First-principles data

PET-MAD-S 1.6 (machine-learned potential) run on zinc-blende InP (F-43m), +1.6% uniaxial strain along [110] finished: volume per atom = 25.9 Å³/atom [measured: unstrained InP (F-43m): volume = 25.03 Å³/atom (diffraction)]
G0W0+BSE run on tetragonal CsZnTlF4 (I4mm) finished: lowest direct exciton binding energy = 0.921 eV, first bright exciton energy EX = 5.979 eV, n_BSE(589 nm) = 1.751